First-principles data

| Formula | Space group | System | Theory | Remark | Result | expt. |
|---|---|---|---|---|---|---|
| rhombohedral Nb5C4N | R-3m | P = 2.5 GPa | r²SCAN | - | D(E) averaged from about 0.2 eV below to about 0.2 eV above E_F 0.368 states/eV per atom | - |
| rhombohedral PbGe11Si2 | R3m | - | SOGGA | - | computed E_g 0.00 eV | - |
| tetragonal Pb3Cd2S5 | I4/mmm | - | TASK | - | m_e* 0.28 m₀ | - |
| orthorhombic ZnGaF5 | Immm | uniaxial strain ε = -3% along [100] | PBEsol+D3(BJ) | - | m_e* 0.42 m₀ | - |
| monoclinic PdCu6Al7 | P2/m | - | GGA-PBEsol | - | E_f -0.29 eV/atom | - |
| rhombohedral CsBiSSe | R3m | +1.6% biaxial strain in (0001), no Poisson relaxation | GGA-PBEsol | - | harmonic mean of the directional hole effective masses 0.778 m₀; strain energy 4.033 meV/atom; mean biaxial stress (tension positive) 1.250 GPa | - |
| monoclinic CuAsSe4 | C2/m | [100], [010] shear strain component = +5.4% | PBEsol+DMFT | - | maximum long-time d-shell magnetic moment in the paramagnetic phase 0.016 μ_B; largest unscreened (instantaneous) d-shell local moment 0.471 μ_B; m*/m_band 1.004 | - |
| orthorhombic NiAu2 | Cmcm | - | TM | - | E_f 0.10 eV/atom | - |
| In8P7As | Fmm2 | - | GGA-PBEsol | - | atomic volume 25.7 A^3/atom | - |
| tetragonal Cs3Cu2Cl3IBr | I-4m2 | - | GGA-PBEsol | - | atomic volume 33.0 A^3/atom | - |
| triclinic Na2Mo2O7 (sodium dimolybdate) | P-1 | - | PBE0-1/3 | - | Θ_D (elastic) 256.5 K | - |
| cubic Rh2AgGe | Fm-3m | - | PBEsol+DMFT | - | maximum long-time d-shell magnetic moment in the paramagnetic phase 0.062 μ_B; largest unscreened (instantaneous) d-shell local moment 1.179 μ_B; m*/m_band 1.175 | - |
| CoPd4Zn | P4/mmm | - | rVV10 | doubtful | magnetocrystalline anisotropy K per atom (K > 0 for an easy axis) -0.043 meV/atom | - |
| tetragonal Fe2AgGa3 | P4/mmm | spins antiparallel between neighbouring (100) planes | GGA-PBEsol | - | D(E) averaged from about 0.4 eV below to about 0.4 eV above E_F 0.846 states/eV per atom; maximum site-projected spin moment 0.491 μ_B; relative energy vs. the run started from ferromagnetic order 6.09 meV per Fe atom | - |
| rhombohedral PoSe2 | R-3m | uniaxial strain ε = +2% along [1-100] | r2SCAN+rVV10 | - | atomic volume 29.7 A^3/atom | - |
| monoclinic C6H8N2O2 | P21/c | P = 2 GPa | rVV10 | - | m_e* 2.28 m₀ | - |
| monoclinic Sc5Pb4 | C2/m | - | GAM | - | atomic volume 25.3 A^3/atom | - |
| orthorhombic ReNb2WSe8 | Pmm2 | - | HSE06+D3(BJ) | - | computed E_g 0.00 eV | - |
| tetragonal Fe3CoPd2Ni6 | P4mm | +1.5% (110) biaxial strain | HSEsol | - | D(E) averaged from about 0.4 eV below to about 0.4 eV above E_F 0.281 states/eV per atom; spin polarization near the Fermi level -23.97 %; maximum site-projected spin moment 3.577 μ_B | - |
| Ag3AuZn | C2/c | - | PET-OMat-S (machine-learned potential) | - | atomic volume 17.2 A^3/atom | - |
| carbon dioxide phase III | - | - | rVV10 | doubtful: two programs disagree under rVV10 | atomic volume 13.7 A^3/atom | CO2 (Pa-3): volume = 14.82 Å³/atom (150 K, diffraction) |
| Ta5Nb5Mn2 | Pmm2 | Pmm2 order with 52% unlike pairs | r²SCAN | - | density 12.19 g/cm3; mean distance to the closest neighbouring atom 2.692 angstrom; a-axis lattice constant 3.222 angstrom; lattice parameter b 4.668 angstrom; c 13.40 angstrom | - |
| tetragonal Ir3Al | I4/mcm | -1% (001) biaxial strain | r²SCAN | - | D(E) averaged from about 0.2 eV below to about 0.2 eV above E_F 0.645 states/eV per atom; strain energy 4.305 meV/atom; mean biaxial stress (tension positive) -5.262 GPa | - |
| monoclinic C2N4O4Se3 | C2/c | - | DD-r2SCANH | - | computed min. direct gap 2.655 eV | - |
| corundum-type vanadium sesquioxide | R-3c | - | r2SCAN+SOC | - | net spin moment 0.80 μ_B/atom | - |
| tetragonal Nb3Ir2 | P4/mmm | - | LDA | - | computed E_g 0.00 eV | Nb0.6Ir0.4 (alloy): band gap = 0 eV (a metal, no gap) |
| trigonal PbV2O6 (lead metavanadate) | P-31m | - | GGA-PBEsol | - | E_f -2.14 eV/atom | PbV2O6 (Pnma): formation enthalpy = -1842 kJ/mol (room-temperature solution calorimetry) |
| hexagonal Ta2SiC | P63/mmc | - | LAK | doubtful: it includes the strain energy of another functional's geometry | E_f -0.51 eV/atom | - |
| hexagonal LuIn2 | P6/mmm | - | r2SCAN+SOC | - | D(E) averaged from about 0.2 eV below to about 0.2 eV above E_F 0.366 states/eV per atom | - |
| tetragonal BeMg3S4 | I-42m | - | HSE03 | - | computed min. direct gap 4.310 eV; harmonic mean of the directional hole effective masses 0.640 m₀ | - |
| orthorhombic CoNi4Cu3 | Cmmm | constrained to the CoNi4Ag3 lattice | r²SCAN | - | net spin moment 0.56 μ_B/atom | - |
| monoclinic CaMg5Se6 | C2/m | +0.8% (100) biaxial strain | GGA-PBEsol | - | computed min. direct gap 2.263 eV | - |